DFT results

AsLi₄P₃Zn₄ (space group No. 215) was studied in PBE, where its atomic volume equals 16.3 Å³/atom.
Within PBEsol, a sheet of MoSe2 is found to have an electron affinity (EA) of 3.77 eV.
Within PBE+D3(BJ), alpha-OSn (space group No. 129) is found to have an atomic volume of 17.5 Å³/atom. In the lab, it shows a volume of 17.46 Å³/atom (diffraction).
Within PBEsol, neutral antisite C on the B sublattice (next to 5 B and 1 C) in boron carbide (B₁₃C₂) (30-atom cell) (remark: doubtful: the average over energy may be far from the value at the Fermi level itself, and can even change the other way) is found to have a mean density of states in a window of roughly ±0.4 eV centred on EF of 0.141 states/eV per atom.
CdZnO2 (space group P3m1) was studied in PBEsol, where its lattice parameter a equals 3.379 angstrom and its unit-cell edge length c equals 5.637 angstrom.
SnPb2Si (space group P3m1) was studied in LAK, where its atomic volume equals 36.9 Å³/atom.
Within PET-OMat-S+D3(BJ) (machine-learned potential), a neutral As vacancy in CuAu-ordered GaAlAs2 (space group P-4m2) (32-atom cell, from the pure elements) is found to have a formation energy E_f of 3.39 eV.
The (010) surface of GeSi2N4 (space group P21/m) (4.4 Å film) was studied in PBEsol, where its theoretical minimum direct energy gap equals 0.740 eV.
A nanosheet of Bi₂GeTe₄ (space group No. 166) (1 layer) was studied in vdW-DF-cx, where its electron affinity (EA) equals 4.39 eV.
Within AM05, a B substitutional on Ge (site 3 of 5) in Ge₅N₈Si (space group No. 6) (1 in 10) (remark: doubtful: it includes the strain energy of another functional's geometry) is found to have a ΔE_sub of 0.44 eV.
Within r²SCAN, a neutral Sn vacancy in O₄SiSn (space group No. 113) (24-atom cell) is found to have a net magnetic moment of the simulation cell (spin only) of 4 Bohr magnetons and a maximum site-projected spin moment of 0.498 Bohr magnetons.
Within PBEsol, CdMgO₂ (space group No. 115) is found to have an atomic volume of 13.9 Å³/atom.
V substituting for Ti in TiSn2S6 (space group P-3m1) (1 in 4) was studied in PET-OMat-S+D3(BJ) (machine-learned potential), where its ΔE_sub equals 1.85 eV.
Within PBE, Al₃AsIn₃P₃Sb₂ (space group No. 25) is found to have a formation energy of -0.28 eV atom⁻¹.
Within PBE, cubic perovskite KNbO₃ is found to have an ω_max(Γ) of the simulation cell of 845.5 cm-1.
Sn substituting for In in Y2ScInN4 (space group C2/m) (1 in 4) was studied in PET-OMAD-S (machine-learned potential), where its ΔE_sub equals 0.26 eV.
GaAl2P2As (space group Cm) was studied in r²SCAN, where its atomic volume equals 21.2 Å³/atom.
Within PBEsol, the (11-20) surface of Ga2AlNP2 (space group P3m1) (5.5 Å film) is found to have a valence band maximum below the vacuum level of 5.31 eV.
diamond cubic Si (space group Fd-3m) was studied in PBE, where its ω_max(Γ) of the simulation cell equals 503.5 cm-1.
Within LAK, Bi substituting for Si (site 2 of 2) in Ge3Si3N8 (space group C2) (1 in 6) is found to have a net magnetic moment of the simulation cell (spin only) of 1 Bohr magnetons and a maximum site-projected spin moment of 0.206 Bohr magnetons.
AlGaP₂ (space group No. 156) was studied in PBEsol, where its hole effective mass mh* harmonically averaged over directions equals 0.321 m_0 and its ω_max(Γ) of the simulation cell equals 436.7 cm-1.
Within PBEsol, a Ga substitutional on Si (4-fold site) in CGeSi₂ (space group No. 156) (1 in 18) (remark: doubtful) is found to have a mean density of states in a window of roughly ±0.4 eV centred on EF of 0.242 states/eV per atom.
Within r2SCAN+D3(BJ), a nanosheet of Sb₂Se₂Te (space group No. 166) (2 layers) is found to have a cleaving energy of 0.34 J/m².
The (100) surface of D023 TiAl3 (space group I4/mmm) (7.8 Å film) was studied in r²SCAN, where its theoretical bandgap equals 0.00 eV. In the lab, bulk TiAl3 (phase not stated) shows a band gap of 0 eV (metallic, no gap).
Ag4AuCuSn6 (space group R-3) was studied in RPBE, where its mean density of states in a window of roughly ±0.4 eV centred on EF equals 0.370 states/eV per atom.
Al₃In₃P₂Sb₄ (space group No. 156) was studied in r²SCAN, where its lattice parameter a equals 4.353 angstrom and its unit-cell edge length c equals 21.26 angstrom.
Within rigid-ion Morse (force field), O₈Sn₃Ti (space group No. 156) (remark: doubtful: the cell and its end members may not have kept one structure) is found to have a formation energy referenced to the P63/mmc phases of TiO₂ and SnO₂ of 5.330 meV/atom.
Ge7Si (space group Amm2) was studied in PBEsol, where its lattice parameter a equals 4.002 angstrom, its b-axis lattice constant equals 7.994 angstrom and its unit-cell edge length c equals 11.28 angstrom.
Within PBE, Heusler Co₂MnSi(110) (7.9 Å film) is found to have a mean density of states in a window of roughly ±0.2 eV centred on EF of 0.681 states/eV per atom, a near-EF spin polarization of 15.43 % and a maximum site-projected spin moment of 3.362 Bohr magnetons.
CrF3 (space group R-3c) was studied in SCAN, where its theoretical largest gap near EF equals 2.671 eV and its theoretical electronic gap between occupied and empty levels equals 2.671 eV.
B₆Sr(110) (space group No. 221) (11.8 Å film) was studied in PET-OMat-S (machine-learned potential), where its γ_surf equals 2.65 J/m².
A Zn substitutional on Al in MAX-phase AlNTi₂ (1 in 8) was studied in PET-OMAD-S (machine-learned potential), where its ΔE_sub equals 0.56 eV.